First-principles data

Crystal; Symmetry; Case; Functional; Remark; Result; experiment
HfPd2In intermetallic; P4/mmm; -; GGA-PBEsol; doubtful; mean magnitude of the group velocity on the Fermi surface 5.254 10⁵ m/s; -
Sn2GeSe6; -; atomically thin sheet, -0.5% biaxial strain in its plane; PET-MAD-S 1.6 (machine-learned potential); -; "strain energy E_s 0.581 meV per atom; mean in-plane stress (σ_xx + σ_yy)/2 (negative in compression) -0.461 N/m"; -
barium lanthanum magnesium sulfide BaLa2MgS5; I4/mcm; +1% uniaxial strain along [110]; r²SCAN; -; average strain perpendicular to the loading direction -0.235 %; -
NiTa2F12; P-1; -; HSE; -; maximum spin magnetic moment on a single atom 1.811 μ_B; -
C10H8BCl2N2; P-1; -; BEEF-vdW; -; ΔH_f -0.21 eV atom⁻¹; -
Ag2Al3; P-3m1; -; rMS-RPBEl; -; density of states within about 0.2 eV of the Fermi energy 0.304 states/eV per atom; -
scandium zinc antimonide Sc2ZnSb4; P-4m2; +0.8% biaxial strain in the (001) plane; GGA-PBEsol; doubtful; strain energy E_s 0.936 meV per atom; -
barium iron platinum oxide BaFePtO6; P-31c; -; GGA-PBEsol; -; ΔH_f -1.39 eV atom⁻¹; -
gold tin antimonide AuSn2Sb3; Cm; Imm2 order; GGA-PBEsol; -; "density of states within about 0.4 eV of the Fermi energy 0.212 states/eV per atom; energy relative to the Cc ordering 2.733 meV per atom"; -
rubidium potassium copper phosphide RbK2Cu3P2; R-3m; +2.25% uniaxial strain along [11-20]; HSE; -; calculated band gap E_g 2.04 eV; -
FeZn2Al6 intermetallic; P-62m; -1% biaxial strain in the (0001) plane; rMS-RPBEl; -; density of states within about 0.2 eV of the Fermi energy 0.398 states/eV per atom; -
BaTiSe3; P3m1; -; WC; -; calculated band gap E_g 0.48 eV; BaTiSe3 (P31c): band gap = 0.2 eV (lowest absorption edge in polarised infrared transmission)
hafnium tantalum niobium carbide Hf5TaNbC3; P3m1; -; DFT-LDA; -; density of states within about 0.2 eV of the Fermi energy 0.598 states/eV per atom; -
Cr2Ru5Rh5 intermetallic; P4mm; P4mm order with 62% unlike pairs; r²SCAN; -; "density of states within about 0.4 eV of the Fermi energy 1.084 states/eV per atom; energy relative to the Pmmm ordering -3.282 meV per atom"; -
niobium tin platinum telluride NbSnPtTe6; R3; +1% biaxial strain in the (0001) plane; HSE; doubtful; density of states within about 0.2 eV of the Fermi energy 0.368 states/eV per atom; -
zinc iodide; R-3m; -; rVV10; -; V/N 32.7 Å³ per atom; -
Rh3CuAl4 intermetallic; P4/mmm; -; SevenNet-0 (machine-learned potential); -; bulk modulus B_0 168 GPa; -
V3Cr5 intermetallic; Cmmm; -; PET-OMat-S (machine-learned potential); -; V/N 12.1 Å³ per atom; -
AgNaKRbF6; F-43m; -; SOGGA; -; density of states within about 0.2 eV of the Fermi energy 0.897 states/eV per atom; -
cadmium mercury zinc selenide Cd2Hg2ZnSe5; I-4m2; +2% uniaxial strain along [001]; N12; -; V/N 27.7 Å³ per atom; -
TiZn2Ag4GeS8; C2; -; mBJ; -; calculated minimum direct energy gap 1.904 eV; -
Cs3SbBr6; Fm-3m; -; r2SCAN+D4; -; ΔH_f -1.63 eV atom⁻¹; -
W5Al2CN2; R-3m; -; r2SCAN+SOC; -; calculated band gap E_g 0.00 eV; -
SnGe7C2; I-4m2; -0.75% uniaxial strain along [100]; r²SCAN; doubtful; density of states within about 0.2 eV of the Fermi energy 0.146 states/eV per atom; -